First-principles data

| compound | space group | case | theory | remark | result | experimental value |
|---|---|---|---|---|---|---|
| SiGe | P3m1 | - | PBE | - | min. optical phonon freq. at Γ (imag. as negative) 64.73 cm-1 | - |
| LiCNi3 | #221 | - | PBE | without LO-TO splitting | top zone-centre optical mode 605 cm-1 | - |
| CaZn2P2 | #164 | - | PBE0 | - | theoretical energy band gap 2.22 eV | - |
| Sn3SiC4 | P-43m | -0.75% biaxial strain in the (001) plane | PBEsol | - | theoretical density 6.315 g/cm³; mean nearest-neighbour (NN) spacing 2.012 Å; min. Si–1NN distance 1.922 Å; longest Si–X distance (X = first-shell neighbor) 1.922 Å; (001) out-of-plane strain 0.664 % | - |
| AuSbTe2 | #156 | - | revPBE | - | electronic density of states near the Fermi level (within about 0.2 eV) 0.304 states/eV per atom | - |
| Mn2Co2N | Cmmm | - | PBEsol | - | net magnetization 1.40 μB/atom | - |
| Co3Ir2Si10 | #12 | - | MACE-MPA-0 (machine-learned potential) | - | cell volume per atom 14.0 Å3/atom | - |
| Li4SrSe2Br2 | #123 | - | HSE06@PBE | - | theoretical energy band gap 3.70 eV | - |
| WTaS2Te2 | - | two-dimensional crystal | PBE | doubtful | WF 4.70 eV | - |
| Li2CoTiO4 | #10 | - | PBE | doubtful: it includes the strain energy of another functional's geometry | ΔE_f -2.10 eV/atom | - |
| Ba3TaHf2O9 | #123 | - | SevenNet-0 (machine-learned potential) | - | elastic constant C44 74.65 GPa | - |
| Pd5TlAs | #123 | ε_[100] = +1%, uniaxial | r2SCAN | - | cell volume per atom 16.6 Å3/atom | - |
| GaAl6P7 | #160 | ε_[1-100] = +3%, uniaxial | GFN1-xTB (tight binding) | - | cell volume per atom 21.9 Å3/atom | - |
| PbBi2Sb2Te7 | P3m1 | - | LDA | doubtful: the gap is so narrow that the bands may be inverted | orientationally averaged effective hole mass (harmonic average) 0.064 m0 | - |
| antifluorite beryllium carbide | - | +0.8% equibiaxial strain in (110) | SevenNet-l3i5 (machine-learned potential) | - | cell volume per atom 6.8 Å3/atom | unstrained Be2C (Fm-3m): volume = 6.77 Å³/atom (diffraction) |
| Ir3Pt | Pm-3m | - | PBE | - | electronic density of states near the Fermi level (within about 0.2 eV) 1.333 states/eV per atom; G_VRH 157.1 GPa; Young's modulus (Voigt–Reuss–Hill average) 403.9 GPa; elastic constant C11 468.0 GPa; elastic constant C12 236.4 GPa; elastic constant C44 192.7 GPa | - |
| NaSnP | #186 | - | PET-OMAD-S (machine-learned potential) | - | elastic constant C44 12.38 GPa; Poisson's ratio (Voigt–Reuss–Hill average) 0.254; polycrystalline longitudinal elastic wave velocity v_l 3.771 km/s; transverse acoustic velocity v_T in polycrystalline form 2.165 km/s; Debye temperature from elastic wave velocities 244.9 K | - |
| RuCoPtNi | #47 | - | WC | not the ground state | electronic density of states near the Fermi level (within about 0.2 eV) 1.601 states/eV per atom; spin polarization near the Fermi level -10.22 %; largest on-site spin moment 1.334 Bohr magnetons | - |
| CuCr2O3 | #12 | - | PBEsol | - | largest on-site spin moment 3.275 Bohr magnetons | - |
| Al2SeS | - | sheet | r2SCAN | - | electron affinity χ 3.87 eV | - |
| WMoS2Se2 | #6 | ε_[100] = +4.5%, uniaxial | PBE+D3(BJ) | without LO-TO splitting | top zone-centre optical mode 419 cm-1 | - |
| Mg2ScV | Pmmm | no spin | PBE | - | cell parameter a 4.251 Å; cell parameter along the b axis 4.250 Å; c-axis length 4.400 Å; theoretical density 3.019 g/cm³; mean nearest-neighbour (NN) spacing 3.006 Å | - |
| alpha-sodium hydroxide | #63 | - | PBEsol | - | ΔE_f -1.37 eV/atom | formation enthalpy = -425 kJ/mol (rhombic, 298 K) |
| α-tin | - | under an applied pressure of 3 GPa | CHGNet 0.3.0 (machine-learned potential) | - | elastic constant C11 69.75 GPa; elastic constant C12 79.76 GPa; elastic constant C44 -10.42 GPa | Sn (Fd-3m) at ambient pressure: C12 = 29.3 GPa (inelastic neutron scattering), C44 = 36.2 GPa (semiconducting form); Sn (cubic, Fd-3m) at ambient pressure: C11 = 69 GPa (single crystal) |
| Ta2W3N5 | #8 | -1.5% equibiaxial strain in (010) | r2SCAN | - | cell volume per atom 10.3 Å3/atom | - |
| PSbO4 | #65 | - | r2SCAN | - | electronic density of states near the Fermi level (within about 0.2 eV) 0.052 states/eV per atom | - |
| hexagonal-diamond germanium | - | ε_[11-20] = -1.5%, uniaxial | Tersoff (force field) | without LO-TO splitting | top zone-centre optical mode 339 cm-1 | unstrained Ge (4-layer polytype, P63/mmc): highest zone-centre phonon = 299 cm⁻¹ (powder, Raman) |
| TiNbVN3 | #44 | ε_[100] = +3%, uniaxial | r2SCAN+rVV10 | - | net magnetization 0.28 μB/atom | - |
| MgZnSSe | P3m1 | - | r2SCAN | - | orientationally averaged effective hole mass (harmonic average) 0.455 m0 | - |
| Re3B | Cmcm | - | LDA | - | cell volume per atom 12.1 Å3/atom | volume = 12.21 Å³/atom (diffraction) |
| TiTaNb2N4 | #123 | - | PET-OMat-S (machine-learned potential) | - | min. optical phonon freq. at Γ (imag. as negative) -194.2 cm-1 | - |
| In2GaAlN4 | #156 | - | PET-MAD-S 1.6 (machine-learned potential) | - | B_0 165 GPa | - |